First-principles data

According to at 0 K, r2SCAN, RbMoO3F [Cm] has a max. clamped EO coefficient rij of 26.58 pm/V, a clamped Pockels figure of merit n³r maximised over direction of 192.4 pm/V and a maximum ratio of clamped n³r to the dielectric constant in the field direction of 16.47 pm/V. According to r2SCAN+rVV10, As2Be2Na [I4/mmm, no. 139] has an energy width ΔE of the transparent range above the lowest plasmon resonance of 1.35 eV, a width of the energy window where the principal components of Re ε differ in sign of 2.18 eV, a C* of 65, a L* value of 82, a CIELAB a* of -9 and a b* value of 64. At the r2SCAN+rVV10 level, ClO4Ta [Cc, no. 9] shows a crystal density of 5.49 g/cm^3, a decomposition energy (negative if stable) of 229 meV atom⁻¹ and a cohesion energy of 5.16 eV atom⁻¹. According to r2SCAN+rVV10, NbS2Tl [P-6m2, no. 187] has a net magnetic moment μ of 0.00 μB per atom. At the r2SCAN level, Ga3PtSc2 [P3m1, no. 156] shows a crystal density of 7.62 g/cm^3, a decomposition energy (negative if stable) of 61 meV atom⁻¹, a cohesion energy of 4.59 eV atom⁻¹ and a DOS(EF) of 0.54 per eV per atom. According to r2SCAN, of the electrons alone, at long wavelengths, F7GeLu [P21, no. 4] has a n of 1.492 and a Δn of 0.010. According to PET-OMat, Reuss's bound at 300 K (on a structure that the potential relaxed and DFT didn't), PaHfTc2 [Fm-3m] has a Reuss-averaged bulk modulus BR at 300 K (ML potential) of 166 GPa. At the r2SCAN level, BeCu2Li3 [Pmm2, no. 25] shows a net magnetic moment μ of 0.00 μB per atom. At the HSE06+D3 level, AsBrHg3Se4 [P63mc, no. 186] shows a calculated energy gap of 1.89 eV. Measurements on AsBrHg3Se4 (P63mc) find an optical gap of 2.1 eV (taken as an indirect gap, at an unstated temperature, from a Tauc plot of absorption, on a single crystal). According to r2SCAN, from the Fermi surface, NPtSr2 [Cmcm, no. 63] has a mean intraband plasma frequency of 2.48 eV. At the HSE06 level, half-Heusler AsLiMg (remark: without LO-TO splitting) shows a highest optical phonon frequency at Γ of 323 cm-1. At the PBEsol level, BrTe2Tl5 [I4/mcm, no. 140] shows a net magnetic moment μ of 0.00 μB per atom.